[r2SCAN+rVV10+SOC] NbMoW6 [Pmmn], 2 + 2 superlattice: calculated band gap = 0.00 eV
[optPBE-vdW] orthorhombic Nb₂B₃ [Cmcm]: density of states within about 0.4 eV of the Fermi level = 0.283 states/eV per atom
[r2SCAN] orthorhombic Ti₃Si [Pmmn]: reflectance at 589 nm = 54.82 %, refractive index at 589 nm = 3.414, extinction coefficient at 589 nm = 3.277, refractive index at 193 nm = 1.773, extinction coefficient at 193 nm = 2.163
[SevenNet-l3i5 (machine-learned potential)] CaCl2 [P42/mnm]: volume = 29.3 Å³ per atom [experimental value: CaCl2 (Pnnm): volume 28.09 Å³/atom (diffraction)]
[optB88-vdW] orthorhombic ZrCrV₄C₂ [Amm2], periodic 1/1 multilayer (remark: doubtful: it includes the strain energy of another functional's geometry): energy of formation = -0.24 eV per atom
[rMS-RPBEl] tetragonal TaVSi₄ [P4/mmm], periodic 1/1 multilayer: volume = 13.7 Å³ per atom
[LDA] TaNbS4 [P-3m1], 1 + 1 superlattice: density of states within about 0.4 eV of the Fermi level = 0.463 states/eV per atom
[EAM (force field)] orthorhombic FeNiPd₃Au [Pmmm], periodic 1/1 multilayer: shear modulus (Hill average) = 48.92 GPa, Young's modulus (Hill average) = 134.2 GPa, Poisson's ratio (Hill average) = 0.372, longitudinal speed of sound in a polycrystal = 4.402 km/s, transverse speed of sound in a polycrystal = 1.988 km/s, elastic Debye temperature = 276.2 K
[HSE06] tetragonal Tl₂Ag₂SeS [P4mm], periodic 1/1 multilayer: calculated band gap = 1.10 eV
[MACE-MPA-0 (machine-learned potential)] cubic perovskite CaZrO₃: energy of formation = -3.22 eV per atom [experimental value: CaZrO3 (perovskite, Pnma): formation enthalpy -1766.9 kJ/mol, or -3.6625 eV/atom (298.15 K)]
[HSE06] tetragonal Ru₂Co₂Cu₂AlGa [P4mm], periodic 1/1 multilayer (remark: doubtful): energy of formation = -0.11 eV per atom
[TM] tetragonal Cd₂SiGeN₄ [I-4], periodic 1/1 multilayer: hole mass (harmonic mean over directions) = 1.103 m_e
[r2SCAN] Nb3Te [Pm-3n]: lattice constant a = 5.269 Å, density = 9.223 g/cm³, mean distance to the nearest neighbour = 2.712 Å, mean distance from Te to its 12 nearest neighbours = 2.946 Å [experimental value: a = 5.261 Å]
[r2SCAN+D3(BJ)] TaNbPt2Se6Te2 [P3m1], 1 + 1 superlattice: density of states within about 0.4 eV of the Fermi level = 0.335 states/eV per atom
[HSE06] B19 TiAu [Pmma] (remark: doubtful): volume = 16.9 Å³ per atom [experimental value: TiAu (Pm-3m): volume 17.23 Å³/atom (diffraction)]
[r2SCAN] orthorhombic ordered Ta₀.₅Nb₀.₅N [Pmm2], periodic 1/1 multilayer: density of states within about 0.4 eV of the Fermi level = 0.124 states/eV per atom